First-principles data

At the PET-OMat-S (machine-learned potential) level, Li2Ag4SnGe in P4/mmm (1 + 1 superlattice) shows a ΔEf of -0.21 eV/atom.
According to PW91, CaBr2 in Fm-3m has a mean atomic volume of 30.6 Å3/atom. As measured, CaBr2 (Pnnm) has a volume of 32.74 Å³/atom (diffraction).
At the r2SCAN+rVV10 level, ordered Hf0.25Zr0.25Ti0.5N in Cm (1 + 1 superlattice) (remark: doubtful: it includes the strain energy of another functional's geometry) shows a ΔEf of -2.03 eV/atom.
At the MACE-MPA-0+D3(BJ) (machine-learned potential) level, ordered Cd0.5Zn0.5Se0.5Te0.25S0.25 in P3m1 (1 + 1 superlattice) shows a ΔEf of -0.55 eV/atom.
At the PBE+D3(BJ) level, a 2D form of VS2 (two layers, turned 180°, S over V) shows an electronic density of states near the Fermi level (within about 0.2 eV) of 0.379 states/eV per atom, a degree of spin polarisation around EF of -21.05 %, a maximum spin magnetic moment on a single atom of 0.809 Bohr magnetons and an interlayer binding energy Eb of the two sheets of 0.544 J/m2.
According to PBE+D3(BJ), a 2D form of PtO2 has an a-axis length of 3.139 angstrom, an average nearest-neighbor distance ⟨dNN⟩ of 2.047 angstrom and a vertical distance between the top and bottom atoms of 1.904 angstrom.
At the DFT (PBEsol) level, ordered In0.25Ga0.25Al0.5As0.25P0.5Sb0.25 in Pm (3 + 3 superlattice) shows a calculated bandgap of 0.16 eV.
According to optB88-vdW, C15 HfCo2 in Fd-3m has a magnetic moment of 0.12 μ_B/atom.